| formula | symmetry | system | method | remark | result | experiment |
|---|---|---|---|---|---|---|
| SrMg2P2O8 | R-3 | - | DFT (PBEsol) | - | static dielectric constant κ 13 | - |
| rhombohedral CdIn2O6Si | #146 | +2.25% biaxial strain in the (0001) plane, other dimensions held | DFT (PBEsol) | without LO-TO splitting | highest optical phonon frequency at Γ 639 1/cm | - |
| tetragonal MoNb5 | #123 | - | hybrid DFT (HSE06) | - | atomic volume 17 Å³ per atom | - |
| rhombohedral CuSiSr2 | #160 | - | DFT (r2SCAN) | - | atomic volume 32 Å³ per atom | - |
| β-Sn | #141 | +2.4% biaxial strain in the (100) plane | DFT (r2SCAN) | - | atomic volume 28 Å³ per atom | unstrained Sn (I41/amd): volume 27.05 Å³/atom (diffraction) |
| Ba4O3 | P-43m | +1.2% biaxial strain in the (111) plane | DFT (PBEsol) | without LO-TO splitting | highest optical phonon frequency at Γ 328 1/cm | - |
| triclinic Mg2O3S3ScW | #1 | - | HISS | - | calculated VBM–CBM gap 0.0 eV | - |
| Pb2SiGe2C | P3m1 | - | DFT (r2SCAN) | - | formation energy per atom 0.6 eV atom⁻¹ | - |
| orthorhombic Cd2HgSTe3Zn | #38 | - | PET-OMat-S (machine-learned potential) | without LO-TO splitting | highest optical phonon frequency at Γ 223 1/cm | - |
| rhombohedral Ge7SSe5Te | #160 | - | hybrid DFT (HSE06) | - | calculated VBM–CBM gap 0.5 eV | - |
| orthorhombic CaSi2Y | #38 | - | DFT (r2SCAN) | - | lattice parameter a 3.843 angstrom; b 4.389 angstrom; c-axis lattice parameter 10.67 angstrom; density 3.417 g/cm3; average distance from each atom to its closest neighbor 2.734 angstrom | - |
| L10 CoPt | - | -1.2% uniaxial strain along [110] | MACE-MPA-0 (machine-learned potential) | - | atomic volume 13 Å³ per atom | unstrained CoPt (P4/mmm): volume 13.34 Å³/atom (diffraction) |
| Mg2Zn2Se3Te | R3m | - | DFT (r2SCAN) | without LO-TO splitting | highest optical phonon frequency at Γ 317 1/cm | - |
| tetragonal AsBi2In4Sb | #82 | - | MACE-MPA-0 (machine-learned potential) | - | formation energy per atom -0.1 eV atom⁻¹ | - |
| Sn2SeS | Pmc21 | - | r2SCAN+rVV10 | - | density 5.573 g/cm3; average distance from each atom to its closest neighbor 2.662 angstrom; lattice parameter a 4.036 angstrom; b 4.533 angstrom; c-axis lattice parameter 11.35 angstrom; Sn-site bond length averaged over the 3 nearest neighbours 2.703 angstrom | - |
| orthorhombic Ag3CuYZn2 | #42 | - | AM05 | doubtful: it includes the strain energy of another functional's geometry | formation energy referenced to the I4/mmm phases of YCu4Zn2 and YAg4Zn2 13.86 meV per atom | - |
| tetragonal Ge2HfNi2Pd | #99 | - | DFT (r2SCAN) | - | atomic volume 15 Å³ per atom | - |
| tetragonal InKTe2 | #119 | - | DFT (r2SCAN) | - | atomic volume 37 Å³ per atom | InKTe2 (I4/mcm): volume 33.53 Å³/atom (diffraction) |
| hexagonal Cd2MnS3 | #186 | - | PBEsol+SOC | not the ground state | net magnetization 0.8 μB/atom | - |
| tetragonal GaNaTe2 | #122 | - | MACE-MPA-0 (machine-learned potential) | - | atomic volume 35 Å³ per atom | - |
| hexagonal BBaFO3Zn | #174 | +2% biaxial strain in the (11-20) plane | DFT (PBEsol) | - | atomic volume 14 Å³ per atom | unstrained BBaFO3Zn (P-6): volume 13.59 Å³/atom (diffraction) |
| hexagonal CdTe | - | +1.5% biaxial strain in the (11-20) plane | Stillinger-Weber (force field) | - | atomic volume 35 Å³ per atom | unstrained CdTe (F-43m): volume 34.01 Å³/atom (diffraction) |
| hexagonal Se2SnTa | #187 | - | DFT-LDA | - | electronic DOS in a window of about ±0.2 eV centered on the Fermi energy 0.355 states/eV per atom; Fermi-surface average of v_F 5.237 10⁵ m/s | - |
| orthorhombic AlB2N3 | #44 | -1% uniaxial strain along [010] | DFT (r2SCAN) | - | longest Al–neighbour distance in the first coordination sphere 1.857 angstrom; average strain perpendicular to the loading direction 0.200 % | - |